First-principles data

Task: estimate the DFT-PBE result for Zr4CuSe4 (P-43m).
Answer: calculated band gap E_g 0.00 eV

Q: What does r²SCAN+U give for 1T-VI2?
A: The calculated band gap E_g is 2.67 eV.

Task: estimate the DFT-HSE06 result for zincblende BeS (F-43m).
Answer: calculated band gap E_g 4.08 eV
In experiments on it, the band gap is 5.5 eV.

Q: What does DFT-HSE06 give for KLaO2 (P63/mmc)?
A: The calculated band gap E_g is 5.23 eV.

Task: estimate the r²SCAN+U result for LiFeP2O7 (C2).
Answer: calculated band gap E_g 2.90 eV
In the lab, LiFeP2O7 (P21) shows an optical gap of 2.58 eV (single crystal, absorption edge in optical transmission).

Q: What does DFT-HSE06 give for Hf2As3PS4 (R3m)?
A: The calculated band gap E_g is 0.34 eV.

Q: What does DFT-PBE give for In5Ru4Np3 (P4/mmm)?
A: The calculated band gap E_g is 0.00 eV.

Task: estimate the PBE0 result for Sc2Be3F12 (P213).
Answer: calculated band gap E_g 10.24 eV

Q: What does GW (G0W0 from r²SCAN) give for vacancy-ordered double perovskite HfRb2Br6?
A: The calculated band gap E_g is 5.71 eV.

Q: What does DFT-PBE give for Ti3CeN5 (Cmcm)?
A: The calculated band gap E_g is 0.00 eV.

Q: What does DFT-r2SCAN give for ZnNaSi3 (I4mm)?
A: The calculated band gap E_g is 0.00 eV.

Q: What does DFT-HSE06 give for ReYCaH6 (F-43m)?
A: The calculated band gap E_g is 3.02 eV.

Q: What does DFT-HSE06 give for KTl2Ag3S3 (P63/mmc)?
A: The calculated band gap E_g is 0.95 eV.

Q: What does HSE06 with spin-orbit coupling give for InMgPTe (Pmn21)?
A: The calculated band gap E_g is 1.92 eV.

Q: What does DFT-HSE06 give for Cu2Ba2H5Br (P63/mmc)?
A: The calculated band gap E_g is 3.28 eV.

Task: estimate the r²SCAN+U result for Fe2O3 (Pnnm).
Answer: calculated band gap E_g 2.46 eV
Measurements on Fe2O3 (α) find a band gap of 2.2 eV (n-type).